DFT results

trigonal C1 Si5 (P3m1); DFT-PBEsol; density of states N(E) averaged over approximately E$_{F}$ ± 0.4 eV 0.113 states/eV per atom
monoclinic Cu2 In2 S1 Te3 (C2); PBE+U; m$_{e}$* 0.05 m0
monoclinic Ge1 O6 Si2 (C2); HSE06@PBE; calculated bandgap energy 6.5 eV
cubic Ga3 N4 Y1 (P$\bar{4}$3m), neutral Ga-on-Y antisite defect, simulation box of 32 atoms; DFT-PBEsol; mean outward relaxation of the nearest neighbours around the defect -0.205 angstrom; maximum atomic displacement in the host lattice 0.205 angstrom
cubic SrF2 (Fm-3m); DFT-PBE; calculated lowest direct bandgap 7.146 eV
tetragonal Bi2 O1 S2 (P4/nmm), nanosheet, 2 layers thick; PBE+D3(BJ) (remark: doubtful: the k-points may have missed a band edge, or a crossing of bands); electron affinity 4.3 eV
HfTiSi4 (C2/m), (001) surface, 7.2 Å film; DFT-PBE; avg. NN distance r$_{NN}$ 2.493 angstrom; separation of the film's two opposite outermost atomic planes 5.531 angstrom; separation of the closest pair of atoms 2.352 angstrom
trigonal Al3 N2 P1 (P3m1), C atom occupying a N lattice site (site 4 of 4), doped with 8.33% carbon; DFT-PBE; density of states N(E) averaged over approximately E$_{F}$ ± 0.4 eV 0.068 states/eV per atom
rhombohedral Cd1 Hg1 S1 Se1 (R3m), (11$\bar{2}$0) surface plane, t$_{film}$ = 8.6 Å; DFT-PBE; valence band maximum below the vacuum level 5.7 eV
trigonal Ge1 Si3 (P3m1), (11$\bar{2}$0) surface plane, d$_{slab}$ = 7.7 Å, hydrogen termination; DFT-PBEsol; electron affinity 3.2 eV
Rh3Si2 (P-3m1), under -1% of biaxial strain in the (0001) plane; DFT-r2SCAN; density of states N(E) averaged over approximately E$_{F}$ ± 0.4 eV 0.215 states/eV per atom
monoclinic KO$_{3}$Cl, (010) surface plane, t$_{film}$ = 11.2 Å; r2SCAN+D3(BJ); valence band maximum below the vacuum level 7.0 eV
orthorhombic Al2 Ga3 Sb5 (Imm2); DFT-PBEsol; mean atomic volume 29 Å³/atom
scandium sesquitelluride, nanosheet; r2SCAN+rVV10; electron affinity 4.8 eV
tetragonal Sb1 Te1 Th1 (P4/nmm); PET-OMat-S (machine-learned potential); formation energy from the elements -1.0 eV/atom
rock-salt lead monoselenide (Fm$\bar{3}$m); HSEsol; calculated bandgap energy 0.6 eV [experiment: band gap = 0.27 eV (cubic, 300 K)]
In3Ga2P3As2 (Imm2), (010) surface, 8.1 Å film; DFT (LDA); avg. NN distance r$_{NN}$ 2.431 angstrom; separation of the film's two opposite outermost atomic planes 6.765 angstrom; separation of the closest pair of atoms 2.315 angstrom
trigonal Cd1 Pb1 Sn1 Te3 (P3m1), (11$\bar{2}$0) surface plane, t$_{film}$ = 8.8 Å; DFT-PBEsol; valence band maximum below the vacuum level 4.6 eV
NbV2As (Ama2); PET-OMAD-S (machine-learned potential); modulus of rigidity (Hill average) 90.35 GPa; Hill Young's modulus E$_{H}$ 231.9 GPa; highest Gamma-point phonon wavenumber of the calculated cell 293.7 cm⁻¹; mixing energy relative to V$_{3}$As and Nb$_{3}$As in the Pm$\bar{3}$n structure 59.06 meV atom⁻¹
orthorhombic Co1 Ni2 Si6 (Immm), neutral Si-on-Ni antisite defect, simulation box of 36 atoms; DFT-PBEsol; mean outward relaxation of the nearest neighbours around the defect 0.096 angstrom; maximum atomic displacement in the host lattice 0.108 angstrom
wurtzite zinc monoselenide (P6$_{3}$mc), Sb atom occupying a Se lattice site, 1-in-18 doping, with +2% equibiaxial strain parallel to (0001); DFT (LDA) (remark: doubtful: it includes the strain energy of another functional's geometry); ΔE$_{sub}$ 2.5 eV
trigonal S3 Se1 Ta1 W1 (P3m1), neutral W vacancy, 24-atom supercell, referenced to the pure elements; PET-MAD-S 1.6 (machine-learned potential) (remark: doubtful: it includes the strain energy of another functional's geometry); defect formation enthalpy ΔH$_{f}$ 4.7 eV
triclinic Al1 Ga1 P2 (P1), neutral Ga vacancy (site 2 of 2), simulation box of 32 atoms; DFT-PBEsol; mean outward relaxation of the nearest neighbours around the defect -0.167 angstrom; maximum atomic displacement in the host lattice 0.209 angstrom
monoclinic Ga3 In1 Se4 (Cm), nanosheet, 1 ML; RPBE+D3 (remark: doubtful); electron affinity 3.9 eV
tetragonal indium(II) telluride (I4/mcm); optB88-vdW; calculated E$_{LUMO}$ − E$_{HOMO}$ 0.000 eV
TiWAl4 (Amm2), neutral W-on-Ti antisite, 36-atom cell; DFT-PBE; density of states N(E) averaged over approximately E$_{F}$ ± 0.4 eV 0.599 states/eV per atom
rhombohedral Ga1 In1 N1 Sb1 (R3m), (11$\bar{2}$0) surface plane, t$_{film}$ = 3.9 Å; PW91; valence band maximum below the vacuum level 4.9 eV
monoclinic Bi1 Ni3 Sn3 (Cm), (010) surface plane, t$_{film}$ = 6.1 Å; r2SCAN+rVV10; density of states N(E) averaged over approximately E$_{F}$ ± 0.2 eV 0.600 states/eV per atom
rhombohedral Ga1 In1 Li3 (R3m), (11$\bar{2}$0) surface plane, t$_{film}$ = 6.8 Å; DFT-PBE; density of states N(E) averaged over approximately E$_{F}$ ± 0.2 eV 0.434 states/eV per atom
chalcopyrite AISe, Sn atom occupying an In lattice site, on 1 of 8 sublattice sites; DFT (LDA) (remark: doubtful: it includes the strain energy of another functional's geometry); ΔE$_{sub}$ 1.0 eV
cubic barium metastannate (Pm$\bar{3}$m); PBE+D3(BJ); mean atomic volume 15 Å³/atom [experiment: volume = 13.87 Å³/atom (diffraction)]
rock-salt BaS (Fm-3m), neutral Li interstitial, 32-atom cell; DFT-PBE (remark: doubtful); net spin magnetization integrated over the cell 0.240 μB; largest atomic spin magnetic moment 0.002 μB